Simulation summary

rev-vdW-DF2 run on WO2Br2 (Pmma), +0.5% uniaxial strain along [100] finished: unit-cell parameter a = 7.582 angstrom, lattice constant b = 8.548 angstrom, lattice constant c = 3.869 angstrom, calculated density = 4.974 g/cc, mean nearest-neighbour (NN) spacing = 2.088 angstrom, shortest center-to-vertex distance in the O coordination polyhedron = 1.790 angstrom
DFT-PBEsol run on gold(I) bromide, free-standing 2D crystal, uniaxially strained in-plane by +3%, normal to a shortest lattice vector (remark: doubtful) finished: unit-cell parameter a = 5.826 angstrom, mean nearest-neighbour (NN) spacing = 2.486 angstrom, shortest center-to-vertex distance in the Br coordination polyhedron = 2.486 angstrom, first-shell Br bond distance (max.) = 2.486 angstrom
DFT-r2SCAN run on palladium ditelluride (#164), at a pressure of 3 GPa finished: unit-cell parameter a = 4.029 angstrom, lattice constant c = 5.088 angstrom, calculated density = 8.393 g/cc, mean nearest-neighbour (NN) spacing = 2.702 angstrom, shortest center-to-vertex distance in the Te coordination polyhedron = 2.702 angstrom, first-shell Te bond distance (max.) = 2.702 angstrom [lab value: PdTe2 (CdI2 type, P-3m1) at ambient pressure: a = 4.036, c = 5.128 Å, density 8.29 g/cm³ (polycrystal)]
DFT-PBEsol run on lanthanum diantimonide (#64), +2.4% biaxial strain parallel to (001) finished: unit-cell parameter a = 6.474 angstrom, lattice constant b = 6.354 angstrom, lattice constant c = 17.52 angstrom, calculated density = 7.047 g/cc, mean nearest-neighbour (NN) spacing = 3.098 angstrom, shortest center-to-vertex distance in the Sb coordination polyhedron = 2.889 angstrom [lab value: LaSb2 (Cmce): a = 4.42, c = 18.56 Å (diffraction, on the paper's own axes)]
DFT-PBE run on GeSc2Se2Te2 (Imm2) finished: unit-cell parameter a = 5.702 angstrom, lattice constant b = 5.786 angstrom, lattice constant c = 11.35 angstrom, calculated density = 5.104 g/cc, mean nearest-neighbour (NN) spacing = 2.729 angstrom, shortest center-to-vertex distance in the Se coordination polyhedron = 2.663 angstrom
DFT-PBEsol run on GaInN2 (#160), +1% uniaxial deformation along [0001] finished: unit-cell parameter a = 3.342 angstrom, lattice constant c = 16.71 angstrom, calculated density = 6.548 g/cc, mean nearest-neighbour (NN) spacing = 1.997 angstrom, shortest center-to-vertex distance in the In coordination polyhedron = 2.110 angstrom, first-shell In bond distance (max.) = 2.178 angstrom
DFT-PBE run on CsRbFCl (P4mm), +1% uniaxial strain along [110] finished: unit-cell parameter a = 4.486 angstrom, lattice constant c = 7.121 angstrom, calculated density = 3.162 g/cc, mean nearest-neighbour (NN) spacing = 2.945 angstrom, shortest center-to-vertex distance in the Rb coordination polyhedron = 2.699 angstrom, first-shell Rb bond distance (max.) = 2.699 angstrom
DFT-PBEsol run on Al4PtRh (#123) finished: unit-cell parameter a = 4.283 angstrom, lattice constant c = 5.552 angstrom, calculated density = 6.618 g/cc, mean nearest-neighbour (NN) spacing = 2.543 angstrom, shortest center-to-vertex distance in the Pt coordination polyhedron = 2.567 angstrom, first-shell Pt bond distance (max.) = 2.776 angstrom
DFT-PBEsol run on Al6AuLa2Pt (#8) finished: unit-cell parameter a = 11.61 angstrom, lattice constant b = 4.341 angstrom, lattice constant c = 8.693 angstrom, calculated density = 6.796 g/cc, mean nearest-neighbour (NN) spacing = 2.627 angstrom, interaxial angle β in the conventional cell = 112.0 °
PBE+U run on BaCr2LaO6 (#31) finished: unit-cell parameter a = 7.985 angstrom, lattice constant b = 5.566 angstrom, lattice constant c = 5.570 angstrom
DFT-PBEsol run on O5TaV (#11), +1% uniaxial deformation along [100] finished: unit-cell parameter a = 3.936 angstrom, lattice constant b = 3.715 angstrom, lattice constant c = 12.36 angstrom, calculated density = 5.730 g/cc, mean nearest-neighbour (NN) spacing = 1.795 angstrom, shortest center-to-vertex distance in the Ta coordination polyhedron = 1.859 angstrom
DFT-PBEsol run on Nb3P (#121), at a pressure of 10 GPa finished: unit-cell parameter a = 10.03 angstrom, lattice constant c = 4.899 angstrom, calculated density = 8.351 g/cc, mean nearest-neighbour (NN) spacing = 2.526 angstrom, shortest center-to-vertex distance in the P coordination polyhedron = 2.515 angstrom, first-shell P bond distance (max.) = 2.544 angstrom [lab value: Nb3P (P42/n) at ambient pressure: density 7.875 g/cm³ (X-ray)]
DFT-PBEsol run on Al3As2InP2 (#160), at a pressure of 4 GPa finished: unit-cell parameter a = 3.950 angstrom, lattice constant c = 77.35 angstrom, calculated density = 3.884 g/cc, mean nearest-neighbour (NN) spacing = 2.379 angstrom, shortest center-to-vertex distance in the In coordination polyhedron = 2.464 angstrom, first-shell In bond distance (max.) = 2.579 angstrom
rev-vdW-DF2 run on CdI2-type iron(II) iodide, +1% biaxial strain parallel to (0001) finished: unit-cell parameter a = 3.998 angstrom, lattice constant c = 6.585 angstrom, calculated density = 5.641 g/cc, mean nearest-neighbour (NN) spacing = 2.811 angstrom, shortest center-to-vertex distance in the I coordination polyhedron = 2.811 angstrom, first-shell I bond distance (max.) = 2.811 angstrom [lab value: unstrained FeI2 (CdI2 type, P-3m1): a = 4.04, c = 6.74 Å; unstrained FeI2 (P-3m1): density 5.31 g/cm³ (given as specific gravity)]
DFT-PBEsol run on GeO8Si3 (#71), -3% uniaxial deformation along [010] finished: unit-cell parameter a = 5.514 angstrom, lattice constant b = 5.802 angstrom, lattice constant c = 6.015 angstrom, calculated density = 4.915 g/cc, mean nearest-neighbour (NN) spacing = 1.771 angstrom, shortest center-to-vertex distance in the Si coordination polyhedron = 1.747 angstrom
DFT-r2SCAN run on LaLiO6Ti2 (#121) finished: unit-cell parameter a = 5.393 angstrom, lattice constant c = 7.774 angstrom, calculated density = 4.958 g/cc, mean nearest-neighbour (NN) spacing = 2.048 angstrom, shortest center-to-vertex distance in the La coordination polyhedron = 2.482 angstrom, first-shell La bond distance (max.) = 2.697 angstrom
DFT-PBEsol run on CuZn2GaS4 (I-42m), +1% uniaxial strain along [001] finished: unit-cell parameter a = 5.298 angstrom, lattice constant c = 10.70 angstrom, calculated density = 4.336 g/cc, mean nearest-neighbour (NN) spacing = 2.289 angstrom, shortest center-to-vertex distance in the Ga coordination polyhedron = 2.293 angstrom, first-shell Ga bond distance (max.) = 2.293 angstrom [lab value: unstrained CuZn2GaS4 (I-42m): a = 5.363, c = 10.587 Å (299 K, diffraction)]
DFT-PBE run on C3Si2Sn (#156) finished: unit-cell parameter a = 3.256 angstrom, lattice constant c = 8.325 angstrom, calculated density = 4.581 g/cc, mean nearest-neighbour (NN) spacing = 1.836 angstrom, shortest center-to-vertex distance in the Si coordination polyhedron = 1.839 angstrom, first-shell Si bond distance (max.) = 1.992 angstrom
DFT-PBE run on MoO4W (#65), +1.5% uniaxial deformation along [010] finished: unit-cell parameter a = 7.014 angstrom, lattice constant b = 7.149 angstrom, lattice constant c = 2.707 angstrom, calculated density = 8.412 g/cc, mean nearest-neighbour (NN) spacing = 1.994 angstrom, shortest center-to-vertex distance in the W coordination polyhedron = 1.958 angstrom
DFT-PBE run on AgAs2CaCo (#119), -0.5% biaxial strain parallel to (001) finished: unit-cell parameter a = 4.163 angstrom, lattice constant c = 11.03 angstrom, calculated density = 6.201 g/cc, mean nearest-neighbour (NN) spacing = 2.674 angstrom, shortest center-to-vertex distance in the Co coordination polyhedron = 2.538 angstrom, first-shell Co bond distance (max.) = 2.538 angstrom
DFT-PBEsol run on CuFe6Sn4 (#166) finished: unit-cell parameter a = 5.298 angstrom, lattice constant c = 20.28 angstrom, calculated density = 8.825 g/cc, mean nearest-neighbour (NN) spacing = 2.511 angstrom, shortest center-to-vertex distance in the Fe coordination polyhedron = 2.461 angstrom, first-shell Fe bond distance (max.) = 2.837 angstrom
DFT-PBE run on In4STe3 (#65) finished: unit-cell parameter a = 7.115 angstrom, lattice constant b = 12.12 angstrom, lattice constant c = 11.97 angstrom, calculated density = 5.627 g/cc, mean nearest-neighbour (NN) spacing = 2.946 angstrom, shortest center-to-vertex distance in the In coordination polyhedron = 2.530 angstrom
DFT-r2SCAN run on NiAs-type molybdenum mononitride, +2.25% biaxial strain parallel to (11-20) finished: unit-cell parameter a = 2.891 angstrom, lattice constant c = 5.803 angstrom, calculated density = 8.867 g/cc, mean nearest-neighbour (NN) spacing = 2.197 angstrom, shortest center-to-vertex distance in the N coordination polyhedron = 2.197 angstrom, first-shell N bond distance (max.) = 2.206 angstrom [lab value: unstrained MoN (hexagonal): density 9.2 g/cm³ (298 K)]
DFT (LDA) run on PdRb2Te2 (#71), +1.5% biaxial strain parallel to (001) finished: unit-cell parameter a = 4.025 angstrom, lattice constant b = 7.951 angstrom, lattice constant c = 10.33 angstrom, calculated density = 5.353 g/cc, mean nearest-neighbour (NN) spacing = 3.001 angstrom, shortest center-to-vertex distance in the Pd coordination polyhedron = 2.624 angstrom
PBE+D3(BJ) run on trigonal Se (P3221) finished: unit-cell parameter a = 4.041 angstrom, lattice constant c = 5.134 angstrom, calculated density = 5.417 g/cc, mean nearest-neighbour (NN) spacing = 2.445 angstrom, shortest center-to-vertex distance in the Se coordination polyhedron = 2.445 angstrom, first-shell Se bond distance (max.) = 2.445 angstrom [lab value: a = 4.364, c = 4.959 Å (metallic, hexagonal A8, 298 K), density 4.79 g/cm³ (metallic, 298 K)]
DFT-PBE run on BN2Sc (#156) finished: unit-cell parameter a = 3.085 angstrom, lattice constant c = 4.982 angstrom, calculated density = 3.389 g/cc, mean nearest-neighbour (NN) spacing = 1.696 angstrom
r2SCAN+D3(BJ) run on CdO2Sn (#129), at a pressure of 1 GPa finished: unit-cell parameter a = 3.997 angstrom, lattice constant c = 7.774 angstrom, calculated density = 7.034 g/cc, mean nearest-neighbour (NN) spacing = 2.221 angstrom, shortest center-to-vertex distance in the Cd coordination polyhedron = 2.205 angstrom, first-shell Cd bond distance (max.) = 2.205 angstrom
DFT-r2SCAN run on Ti2N2O (Cc) finished: unit-cell parameter a = 8.746 angstrom, lattice constant b = 5.141 angstrom, lattice constant c = 5.527 angstrom, calculated density = 4.431 g/cc, mean nearest-neighbour (NN) spacing = 1.890 angstrom, interaxial angle β in the conventional cell = 122.5 °
DFT-PBEsol run on CaBSnN (P4/nmm) finished: unit-cell parameter a = 4.019 angstrom, lattice constant c = 8.501 angstrom, calculated density = 4.441 g/cc, mean nearest-neighbour (NN) spacing = 1.934 angstrom
DFT-PBEsol run on vanadium digermanide (#139), at a pressure of 3 GPa finished: unit-cell parameter a = 3.222 angstrom, lattice constant c = 8.132 angstrom, calculated density = 7.721 g/cc, mean nearest-neighbour (NN) spacing = 2.624 angstrom, average nearest-neighbor distance at the 10-coordinate V site = 2.654 angstrom
DFT-PBE run on ZrCoBi (F-43m) finished: unit-cell parameter a = 6.219 angstrom, calculated density = 9.919 g/cc, mean nearest-neighbour (NN) spacing = 2.693 angstrom [lab value: a = 6.174 Å (polycrystal, X-ray diffraction)]
DFT-PBE run on Al5As2PSb2 (#8), +2.4% uniaxial deformation along [001] finished: unit-cell parameter a = 13.79 angstrom, lattice constant b = 4.140 angstrom, lattice constant c = 10.43 angstrom, calculated density = 3.608 g/cc, mean nearest-neighbour (NN) spacing = 2.501 angstrom, shortest center-to-vertex distance in the Sb coordination polyhedron = 2.648 angstrom